DFT results

formula	symmetry	system	functional	volume [Å³ per atom]	experimental value
hexagonal He1 Hf18	P-6m2	non-spin-polarized	r2SCAN	22	-
tetragonal Al1 V1	P4/mmm	-	r2SCAN	15	-
tetragonal Mg2 Ru2 Ti1	I4/mmm	-	r2SCAN	16	-
monoclinic Ir2 Na1 Ni8 Si2 Sr6 Zn3	P21/m	-	r2SCAN+rVV10	22	-
Sr3AgAsTe2	P63/mmc	-	r2SCAN+rVV10	31	-
HfGeO4	I41/a	-	HSE06	10	volume 10.34 Å³/atom (diffraction)
triclinic S16 Se13 Ti2 W8	P-1	-	r2SCAN+rVV10	22	-
monoclinic O6 Ra1 Sr2	C2/m	-	r2SCAN	15	-
Ba3NTe	P63/mmc	-	r2SCAN	32	-
tetragonal Pt2 Re2 Ta5	I4/mmm	-	r2SCAN	17	-
hexagonal O12 Tl3 Y5	P63mc	-	HSE06	15	-
trigonal Bi4 Cs1 Ni4 Te2 Y5	P3m1	-	r2SCAN+rVV10	26	-
monoclinic Ga2 O8 Sb1 Ta1	C2/c	-	r2SCAN	11	-
monoclinic As8 In23 Mo1 Te24	Cm	-	r2SCAN+rVV10	33	-
monoclinic Bi1 Ce3 Ge4 O16	C2	-	r2SCAN	12	-
Nb11VSi11B	Amm2	-	r2SCAN	15	-
rhombohedral Al12 Ba7 K1 Mg1 O24 Sb1	R3m	-	r2SCAN	20	-
Mo6O17	P-3m1	-	r2SCAN+rVV10	14	-
rhombohedral Cl6 Mg1 Na4	R-3c	-	r2SCAN	23	-
monoclinic C3 Sr2	C2/m	-	r2SCAN+rVV10	17	-
triclinic Cs1 Pb1 Rb1 S3	P-1	-	r2SCAN	36	-
monoclinic Cs1 Ga2 Li1 Se2 Te2	P2	-	r2SCAN+rVV10	33	-
rhombohedral C2 Na1 S2 Ta1 Zr2	R-3m	-	r2SCAN	15	-
triclinic Cu1 O6 Y3	P-1	-	r2SCAN	13	-